Computed values

Within HSE06, TaNbCo2Ge2 (P-4m2) is found to have a V/N of 15 Å^3/atom. ZnIn2SnO6 (R3, #146) (ε = +2.4% along [0001], all other strain components zero) was studied in PBEsol, where its lowest q = 0 optical phonon frequency ν_opt (minus sign if imaginary) equals 95.72 1/cm. Within LAK, bismuth oxysulphide (Bi2O2S) (P-3m1, #164) is found to have a calculated lowest direct bandgap of 2.585 eV. Measurements on BiOCl (P4/nmm) find a volume of 18.59 Å³/atom (diffraction). Within rev-vdW-DF2, tetragonal bismuthyl chloride (P4/nmm, #129) is found to have a V/N of 19 Å^3/atom. Within rev-vdW-DF2, Y2PdRh (P4/mmm, #123) is found to have an average DOS within approximately ±0.2 eV of the Fermi level of 0.619 states/eV per atom and a mean carrier speed at the Fermi energy of 5.138 10⁵ m/s. Experimentally, MnPd2In (Fm-3m) has an ordered moment of 4.3 μB (cubic, for Mn, 4.2 K). Within r2SCAN+SOC, MnPd2In (Fm-3m) is found to have an average DOS within approximately ±0.2 eV of the Fermi level of 0.415 states/eV per atom, a maximum spin magnetic moment on a single atom of 4.180 μ_B and a largest absolute orbital contribution to an atom's magnetic moment of 0.008 μ_B. CsNaH2I4 (I422, #97) was studied in HSE06, where its V/N equals 38 Å^3/atom. Within PET-MAD-S 1.6 (machine-learned potential), Y2ScInN4 (P4mm) (+1% biaxial strain in the (001) plane) is found to have a V/N of 14 Å^3/atom.